First-principles data

crystal & symmetry & system & theory & remark & result & experiment \\
\hline
intermetallic Ti2CuAl (1 1 0) surface & Pmmm, orthorhombic & 4.6 Å slab & r2SCAN & doubtful: the cells may differ in a second way, such as a distortion that only some of them made, so their differences needn't come from the stated change & work function 4.6 eV & - \\
In4GaAs2Sb3 & R3m & (11-20) surface, 6.7 Å film & PBEsol & - & CBM depth below vacuum 4.5 eV & - \\
B11 ZrAg & P4/nmm, tetragonal & - & MACE-MPA-0 (machine-learned potential) & doubtful: it relaxed to a cell whose proportions differ from the given one's by over 8% & average volume per atom 20 A^3/atom & volume = 19.85 Å³/atom (diffraction) \\
Os4Cd3Si3 & C2/m & - & PET-MAD-S 1.6 (machine-learned potential) & - & bulk modulus 179 GPa & - \\